Na<sub>2</sub>SeO<sub>4</sub> (Fddd, orthorhombic), +2.4% uniaxial strain along [001]
functional: PBE
mean atomic volume: 14.8 Å3/atom
lab value: unstrained Na2SeO4 (Fddd): volume 13.94 Å³/atom (diffraction)

Nb5Ge3 (I4/mcm), -1.5% biaxial strain in the (110) plane
functional: CHGNet 0.3.0 (machine-learned potential)
mean atomic volume: 16.9 Å3/atom

Mo<sub>2</sub>Nb<sub>3</sub>CN<sub>4</sub> (Amm2, orthorhombic), -1.5% biaxial strain in the (001) plane
functional: SevenNet-0 (machine-learned potential)
mean atomic volume: 10.7 Å3/atom

Ga<sub>2</sub>In<sub>3</sub>P<sub>3</sub>As<sub>2</sub> (R3m, rhombohedral), at 1 GPa
functional: PBEsol
mean atomic volume: 24.0 Å3/atom

GaPb3 (Fm-3m)
functional: LDA
mean atomic volume: 26.8 Å3/atom

Ni<sub>2</sub>Pt<sub>3</sub>Co<sub>2</sub>Mn (P4mm, tetragonal)
functional: PBEsol
mean atomic volume: 12.4 Å3/atom

Ni<sub>3</sub>PtCo<sub>3</sub>W (P-4m2, tetragonal), -2% uniaxial strain along [110]
functional: r²SCAN
mean atomic volume: 11.7 Å3/atom

NbTaMgO<sub>6</sub> (P-42<sub>1</sub>m, tetragonal)
functional: PBEsol
mean atomic volume: 11.4 Å3/atom

BaPI (Cc, monoclinic), +1.2% biaxial strain in the (100) plane
functional: SevenNet-l3i5 (machine-learned potential)
mean atomic volume: 37.7 Å3/atom

CsCl-type AgLi (Pm-3m, cubic)
functional: PET-OMat-S (machine-learned potential)
mean atomic volume: 16.1 Å3/atom
lab value: volume 15.90 Å³/atom (diffraction)

BaFeCoAs2 (I-4m2), +1% biaxial strain in the (001) plane
functional: PET-OMat-S (machine-learned potential)
mean atomic volume: 20.1 Å3/atom

NiAl (P213)
functional: EAM (force field)
mean atomic volume: 14.2 Å3/atom
lab value: NiAl (Pm-3m): volume 11.96 Å³/atom (diffraction)